Formula; Symmetry; System; Functional; Remark; Result; measured
Sn3SiGe4; P-43m; -; optB88-vdW; -; volume 28.4 Å3/atom; -
Li3Cd; Fm-3m; -; PBEsol+D3; doubtful: it includes the strain energy of another functional's geometry; formation energy from the elements -0.19 eV/atom; -
Na6AsPS8; P-4; neutral As-on-S antisite (next to 1 P), 32-atom cell; PBEsol+D3(BJ); -; "calculated largest gap near E_F 0.755 eV; calculated highest occupied to lowest unoccupied eigenvalue gap 0.040 eV"; -
Mo2S2TeSe; P3m1; neutral Mo-on-Se antisite (site 2 of 2), 36-atom cell, from the pure elements; rev-vdW-DF2; -; defect formation energy 4.55 eV; -
BAs (boron arsenide); I-4m2; neutral oxygen interstitial defect, (001) biaxial strain ε = -0.8%, 32-atom cell, B-rich limit; MACE-MPA-0 (machine-learned potential); -; defect formation energy -0.48 eV; -
alpha-SnO; P4/nmm; sheet, 1 layer; optB88-vdW; -; calculated E_g 3.01 eV; SnO (P4/nmm): optical gap = 4.2 eV (nanostructure, 1 layer, electron energy-loss onset)
TiSnSe4(1 1 0) surface; Imma; t_film = 7.8 Å; DFT-PBEsol; -; CBM depth below vacuum 5.46 eV; -
IrCu(11-20) surface; R-3m; t_film = 6.7 Å; DFT-r2SCAN; -; surface energy 2.46 J/m²; -
TaGe2; Fddd; (001) surface, 8.9 Å film; DFT-PBEsol; -; surface energy 1.84 J/m²; -
ZrTiO4 (zirconium titanate); P2/c; (0 0 1) surface plane, t_film = 7.6 Å; WC; -; CBM depth below vacuum 3.47 eV; -
MoSi2-type Hf2Cu(0 0 1) surface; -; t_film = 5.5 Å; DFT-r2SCAN; doubtful: it includes the strain energy of another functional's geometry; surface energy 2.69 J/m²; -
NbO (niobium monoxide); Pm-3m; -; DFT (LDA); -; mean density of states in a window of roughly ±0.2 eV centred on E_F 0.381 states/eV per atom; -
CoB; Pnma; (100) surface, 12.9 Å film; DFT-PBE; doubtful; mean density of states in a window of roughly ±0.2 eV centred on E_F 0.526 states/eV per atom; -
MgZnSSe(11-20) surface; P3m1; t_film = 4.0 Å; PBE0@PBE; -; calculated E_g 4.90 eV; -
ThZn4; I4/mmm; neutral missing zinc atom (5-fold site), (001) biaxial strain ε = -1.5%, 25-atom cell, Th-rich limit; DFT-r2SCAN; -; defect formation energy 1.08 eV; -
Ga3AsSb2; P3m1; neutral gallium on the antimony site (site 1 of 2), relative to the pure elements, supercell of 24 atoms; PET-OMat-S (machine-learned potential); -; defect formation energy 1.02 eV; -